Within MACE-MPA-0 (machine-learned potential), ScTe (P63/mmc) (-1% biaxial strain in the (0001) plane) is found to have a volume of 25.3 Å³/atom. When unstrained ScTe (P63/mmc) is measured, the volume is 24.71 Å³/atom (293 K, diffraction).
Within r2SCAN meta-GGA, InCo4NiSe8 (F-43m) is found to have a ν (Hill average) of 0.336, a polycrystalline longitudinal sound velocity of 4.667 km s⁻¹, an aggregate shear-wave velocity VS of 2.318 km s⁻¹ and a Debye temperature from elastic constants of 292.2 K.